Simulation summary

Task: estimate the GGA-PBEsol result for MnNbAs₂ [P3̄m1] (biaxially strained by -1% in the (0001) plane).
Answer: lattice constant a 3.379 Å, lattice constant c 6.334 Å, density 7.894 g/cm³, mean distance to the nearest neighbour 2.467 Å, shortest distance from Mn to its first shell of neighbours 2.418 Å and longest distance from Mn to its first shell of neighbours 2.418 Å

Task: estimate the GGA-PBE result for vanadium dioxide [I4/mmm].
Answer: lattice constant a 8.465 Å, lattice constant c 3.793 Å, density 4.054 g/cm³, mean distance to the nearest neighbour 1.827 Å and shortest distance from V to another atom 1.767 Å
In experiments on VO2 (P21/c), the density is 4.65 g/cm³.

Q: What does PBE+D3(BJ) give for AlB7N8 [P-6m2]?
A: The lattice constant a is 2.610 Å, the lattice constant c is 26.88 Å, the density is 2.248 g/cm³ and the mean distance to the nearest neighbour is 1.507 Å.

Task: estimate the r²SCAN+D3(BJ) result for MgSnO₂ [Imma].
Answer: lattice constant a 5.461 Å, lattice constant b 5.524 Å, lattice constant c 8.635 Å, density 4.462 g/cm³ and mean distance to the nearest neighbour 2.040 Å

Q: What does GGA-PBEsol give for MgZn₂S₃ [P3m1]?
A: The lattice constant a is 3.850 Å, the lattice constant c is 18.98 Å, the density is 3.426 g/cm³ and the mean distance to the nearest neighbour is 2.344 Å.

Q: What does PBE+U give for EuIr₄B₄ [P4₂/n]?
A: The lattice constant a is 7.722 Å and the lattice constant c is 3.975 Å.
As measured, it has a = 7.622, c = 3.977 Å (diffraction).

Q: What does GGA-PBE give for Si₂GeO₆ [C2]?
A: The lattice constant a is 8.808 Å, the lattice constant b is 5.005 Å, the lattice constant c is 5.575 Å, the density is 3.038 g/cm³, the mean distance to the nearest neighbour is 1.645 Å and the β of the conventional cell is 90.68 °.

Q: What does GGA-PBEsol give for Cd₄TeS₃ [P4̄3m] (+0.8% axial strain in the [111] direction)?
A: The lattice constant a is 6.004 Å, the density is 5.168 g/cm³, the mean distance to the nearest neighbour is 2.577 Å, the shortest distance from S to its first shell of neighbours is 2.551 Å, the longest distance from S to its first shell of neighbours is 2.556 Å and the mean transverse strain is -0.253 %.